Computed values

Task: estimate the DFT (PBEsol) result for orthorhombic LaAlO3 (LAO) in Imma.
Answer: lattice parameter a 5.343 angstrom, length of lattice vector b 7.545 angstrom, unit cell dimension c 5.367 angstrom, calculated density 6.566 g/cm3 and mean NN distance 2.012 angstrom
In the lab, LaAlO3 (pseudocubic perovskite, R-3c) shows a density of 6.51 g/cm³ (single crystal, 298 K).

Task: estimate the DFT (PBEsol) result for α-CsSO2F in Pnma (-3% biaxial strain in the (001) plane) (remark: doubtful).
Answer: electron band mass 3.00 mₑ

Q: What does r2SCAN+D3(BJ) give for trigonal selenium in P3_121 (uniaxial [11-20] strain of +2%)?
A: The unit cell dimension c is 5.009 angstrom, the calculated density is 4.816 g/cm3, the mean NN distance is 2.381 angstrom, the shortest Se nearest-neighbour distance is 2.381 angstrom, the largest Se–ligand distance in the first coordination shell is 2.383 angstrom and the mean transverse normal strain is -0.577 %.
In experiments on unstrained Se (hexagonal-rhombohedral (grey, metallic), P3121), the density is 4.82 g/cm³. In experiments on unstrained Se (γ, P3121), a = 4.36, c = 4.96 Å.

Task: estimate the DFT-LDA result for orthorhombic Pb3ZrTi2O9 in Cmmm.
Answer: lattice parameter a 5.605 angstrom, length of lattice vector b 16.81 angstrom, unit cell dimension c 3.989 angstrom, calculated density 8.420 g/cm3 and mean NN distance 2.073 angstrom

Task: estimate the DFT-LDA result for orthorhombic FeCoB2 in Amm2 (uniaxial [100] strain of -2%).
Answer: magnetization M 0.21 μB per atom

Q: What does MACE-MPA-0 (machine-learned potential) give for LaAg2 in Imma (+2% biaxial strain in the (010) plane)?
A: The cell volume per atom is 25.3 Å^3/atom.

Q: What does PBE0 give for LuCrO3 in Pnma (at 6 GPa) (remark: not the ground state)?
A: The maximum local spin moment is 2.394 μB.
As measured, LuCrO3 (orthorhombic perovskite (GdFeO3 type), Pnma) at ambient pressure has an ordered moment of 2.76 μB (for Cr, 1.5 K, neutron powder diffraction).

Q: What does PET-OMat-S (machine-learned potential) give for tetragonal GeSb2Se4 in I-4m2?
A: The cell volume per atom is 26.8 Å^3/atom.

Q: What does DFT (PBE) give for rhombohedral SnC (tin carbide) in R-3m?
A: The DOS within ~0.2 eV of EF is 0.144 states/eV per atom.

Q: What does DFT (PBE) give for tetragonal Ba2NbTiO6 in P4/mmm?
A: The DOS within ~0.2 eV of EF is 0.221 states/eV per atom.

Q: What does DFT (PBEsol) give for 4H-germanium (biaxially strained by +2.25% in the (10-10) plane)?
A: The unit cell dimension c is 13.46 angstrom, the calculated density is 5.075 g/cm3, the mean NN distance is 2.470 angstrom, the shortest Ge nearest-neighbour distance is 2.470 angstrom, the largest Ge–ligand distance in the first coordination shell is 2.522 angstrom and the strain perpendicular to the (10-10) plane is -1.139 %.
As measured, unstrained Ge (4-layer polytype, P63/mmc) has a = 3.99, c = 13.107 Å (powder X-ray diffraction refinement). As measured, unstrained Ge (α, Fd-3m) has a density of 5.32 g/cm³.

Q: What does rSCAN give for zinc-blende aluminum antimonide (remark: doubtful: it includes the strain energy of another functional's geometry)?
A: The formation enthalpy is -0.27 eV atom⁻¹.
As measured, AlSb (F-43m) has a formation enthalpy of -0.2612 eV/atom (298 K, tabulated standard enthalpy).